Calculated properties

rhombohedral Na1 Sb1 Te2 (No. 166), (11-20) face, 10.9 Å film by PBE0@PBE -> calculated direct band gap 1.558 eV; vs lab value: bulk Na1 Sb1 Te2 (alloy, Fm-3m): band gap = 0.47 eV
orthorhombic ordered Si1.5Ge0.5C (No. 44), (100) face, 9.6 Å film by DFT (PBEsol) -> calculated direct band gap 0.609 eV